First-principles data

| formula | space group | case | method | remark | result | observed |
|---|---|---|---|---|---|---|
| Mo2 W1 | P-3m1, no. 164 | biaxially strained by -0.5% in the (0001) plane | r2SCAN meta-GGA | without LO-TO splitting | maximum zone-center phonon frequency (no LO-TO splitting) 246 1/cm | - |
| anatase titanium dioxide | I4_1/amd, no. 141 | - | PBE0 | - | theoretical smallest direct gap 4.636 eV | smallest direct gap = 3.5 eV (anatase) |
| Al1 S3 V1 | R32, no. 155 | - | DFT (PBEsol) | doubtful | max. atomic spin moment ms 1.613 μB | - |
| Ce1 O1 S1 | F-43m, no. 216 | - | DFT (PBE) | - | minimum optical phonon frequency ω_min at the Γ point (imaginary modes negative) 108.0 1/cm | - |
| S1 Se3 Zr2 | - | two-dimensional crystal, isotropic in-plane strain of +1.5% | MS2 | doubtful | conduction band minimum below the vacuum level 5.2 eV | - |
| CsCl-type TaRu | - | - | revPBE | without LO-TO splitting | maximum zone-center phonon frequency (no LO-TO splitting) 136 1/cm | - |
| As4 Cd1 S1 Sc4 | R3m, no. 160 | - | DFT (PBE) | - | average electron effective mass 3.81 mₑ | - |
| In2 S1 Se1 | P-6m2, no. 187 | - | PBE+D3(BJ) | - | average electron effective mass 0.10 mₑ | - |
| C3 Ge2 | R-3m, no. 166 | - | GFN1-xTB (tight binding) | - | electronic DOS in a window of about ±0.2 eV centered on the Fermi energy 0.194 states/eV per atom | - |
| Ag1 Fe3 Ni2 Pt6 | C2/m, no. 12 | (010) in-plane biaxial strain of +2.4%, no out-of-plane cell relaxation | DFT (PBE) | - | electronic DOS in a window of about ±0.4 eV centered on the Fermi energy 0.943 states/eV per atom; spin polarization around the Fermi energy -52.93 %; max. atomic spin moment ms 3.263 μB; mean in-plane stress (negative in compression) 9.566 GPa | - |
| Al4 Ni1 Pt3 | R3, no. 146 | biaxially strained by -0.5% in the (0001) plane | PET-OMAD-S (machine-learned potential) | - | minimum optical phonon frequency ω_min at the Γ point (imaginary modes negative) 96.78 1/cm | - |
| hafnium disilicide | P6/mmm, no. 191 | - | r2SCAN meta-GGA | - | cell volume per atom 16 Å³/atom | HfSi2 (Cmcm): volume = 16.23 Å³/atom (diffraction) |
| tin carbide | P6_3mc, no. 186 | - | DFT-LDA | - | theoretical smallest direct gap 0.876 eV | - |
| Ti2TaNi2PdGe3 | Amm2 | - | DFT (PBEsol) | - | longest Ta–neighbour distance in the first coordination sphere 3.274 Å | - |
| Sr2GeMnO6 | P-3m1 | - | r2SCAN meta-GGA | not the ground state | hole effective mass (harmonic mean over directions) 1.635 mₑ; max. atomic spin moment ms 2.492 μB | - |
| F2 H1 In1 | P4/mmm, no. 123 | (001) in-plane biaxial strain of -2.4%, no out-of-plane cell relaxation | PBEsol+D3(BJ) | - | hole effective mass (harmonic mean over directions) 0.545 mₑ; strain energy per atom 17.76 meV per atom; mean in-plane stress (negative in compression) -7.361 GPa | - |
| As1 Ga3 Sb2 | P3m1, no. 156 | under uniaxial strain of +3.6% in the [1-100] direction | PET-MAD-S 1.6 (machine-learned potential) | - | cell volume per atom 27 Å³/atom | - |
| HgZnSe2 | R-3m | on the lattice of PbZnSe2 | PET-MAD-S 1.6 (machine-learned potential) | without LO-TO splitting | maximum zone-center phonon frequency (no LO-TO splitting) 129 1/cm | - |
| Mn2SeTe | P-4m2 | - | DFT (PBE) | not the ground state | minimum optical phonon frequency ω_min at the Γ point (imaginary modes negative) 65.24 1/cm | - |
| calcium nitride fluoride | P-3m1, no. 164 | - | PBE+D3(BJ) | - | formation energy -2.1 eV per atom | - |
| Br1 Cs3 I2 | C2/m, no. 12 | - | DFT (PBEsol) | without LO-TO splitting | maximum zone-center phonon frequency (no LO-TO splitting) 74 1/cm | - |
| γ-Zn3P2O8 | P21/c | -1% uniaxial strain along [010] | DFT (PBEsol) | - | hole effective mass (harmonic mean over directions) 1.998 mₑ; strain energy per atom 0.336 meV per atom; uniaxial tensile stress (negative in compression) -0.604 GPa | - |
| Eu1 F7 Ga1 Li2 | Imma, no. 74 | - | PBE+U | - | formation energy -3.3 eV per atom | - |
| Cs1 F2 K1 | R-3m, no. 166 | - | mBJ | doubtful | hole effective mass (harmonic mean over directions) 6.088 mₑ | - |